LaMnAlO4 in I4mm, No. 107 | r²SCAN+U | net magnetization: 0.00 μB per atom
Ta3Ru4 in R-3, No. 148 | r2SCAN | mass per unit volume: 14.53 g/cm³ | decomposition energy (negative if stable): 81 meV atom⁻¹ | cohesive energy E_c: 7.35 eV per atom | density of states at the Fermi level: 0.77 per eV per atom
Cr2Si5O12 in C2/m, No. 12 | r²SCAN+U | formation energy from the elements: -2.78 eV per atom
Mg2FeOsO6 in R3, No. 146 | r²SCAN+U | formation energy from the elements: -2.09 eV per atom
BiNbO4 in P2/c | r²SCAN+rVV10 | cell volume per atom: 13.1 Å³/atom [measured: BiNbO4 (P-1): volume = 13.55 Å³/atom (diffraction)]
Pa2CrSi2 in C2/m, No. 12 | r2SCAN | mass per unit volume: 9.74 g/cm³ | decomposition energy (negative if stable): -20 meV atom⁻¹ | cohesive energy E_c: 5.54 eV per atom | density of states at the Fermi level: 0.99 per eV per atom
Mg2CrH8 in I-42m, No. 121 | r2SCAN | mass per unit volume: 2.19 g/cm³ | decomposition energy (negative if stable): 10 meV atom⁻¹ | cohesive energy E_c: 2.47 eV per atom
B17C5 in P1 | r2SCAN | cell volume per atom: 7.1 Å³/atom
Bi6IrO12 in R-3, No. 148 | HSE06 | calculated E_g (direct): 1.11 eV
Mg2BeO3 in P-62m, No. 189 | r2SCAN | cell volume per atom: 9.2 Å³/atom
CdZn2TeSe2 in Imm2 | r²SCAN+rVV10 | formation energy from the elements: -0.68 eV per atom
BaBiPdNbO6 in R3, (10-14) surface | r2SCAN (remark: may be polar) | E_surf: 0.70 J/m2
NaBaTi5OsO14 in R3m | r²SCAN+U | site magnetic moment (max.): 1.18 μ_B | magnetization: 0.00 T | lowest energy among non-FM spin configurations, referenced to FM: -133 meV per magnetic atom
HfNbSi2 in P2_1/c, No. 14, ISPIN = 1 | r2SCAN | formation energy from the elements: -0.62 eV per atom
GaMoO2 in P2/m | r2SCAN | cell volume per atom: 12.2 Å³/atom
WSbO5 in P1, No. 1 | r²SCAN+rVV10 | calculated electronic band gap: 0.75 eV